Sn2InPdBa [No. 107] was studied in SevenNet-l3i5 (machine-learned potential), where its mean atomic volume equals 28.1 Å³ per atom.
Measurements on ZnLi2Si (P-3m1) find a volume of 16.06 Å³/atom (diffraction). Within PBEsol, ZnLi2Si [No. 216] is found to have a mean atomic volume of 13.3 Å³ per atom.
Within r2SCAN, SnIn4O8 [No. 12] is found to have a mean atomic volume of 14.4 Å³ per atom.
Within r2SCAN, SnHgAgCuS4 [No. 82] is found to have a mean atomic volume of 22.9 Å³ per atom.
Within BEEF-vdW, Zn6Au2CuNb3 [No. 65] is found to have a mean atomic volume of 16.0 Å³ per atom.
Within vdW-DF3-opt1, ordered Mg0.75Cd0.25O [No. 47] (-0.75% uniaxial deformation along [100]) is found to have a mean atomic volume of 10.4 Å³ per atom.
Ag3CdPt6 [No. 6] (+1.5% (010) biaxial strain) was studied in r2SCAN, where its mean atomic volume equals 16.3 Å³ per atom.
Cu2Ga2TeS3 [C2] was studied in PBEsol, where its mean atomic volume equals 20.2 Å³ per atom.
Ca2IrRhN2 [Pmmm] was studied in PET-OMat-S (machine-learned potential), where its mean atomic volume equals 16.6 Å³ per atom.
In the lab, Ca2NH (Fd-3m) shows a volume of 16.28 Å³/atom (293 K, diffraction). Ca2NH [P-3m1] was studied in vdW-DF2, where its mean atomic volume equals 17.1 Å³ per atom.
HfZr2N [No. 194] was studied in r2SCAN+D3(BJ)-ATM, where its mean atomic volume equals 17.7 Å³ per atom.
Within rVV10, Se2S [No. 5] (-0.5% (010) biaxial strain) (remark: doubtful: it relaxed to a cell whose proportions differ from the given one's by over 8%) is found to have a mean atomic volume of 25.6 Å³ per atom.
Within PBEsol, ZrCa6Se8 [No. 225] (at a pressure of 2 GPa) is found to have a mean atomic volume of 25.3 Å³ per atom.
AcSCl [No. 216] was studied in HSE06, where its mean atomic volume equals 29.0 Å³ per atom.
Within r2SCAN, D022 vanadium trialuminide is found to have a mean atomic volume of 14.4 Å³ per atom.
MoW2Ta2N5 [No. 156] (+1.6% uniaxial deformation along [0001]) was studied in PET-OMat-S (machine-learned potential), where its mean atomic volume equals 10.7 Å³ per atom.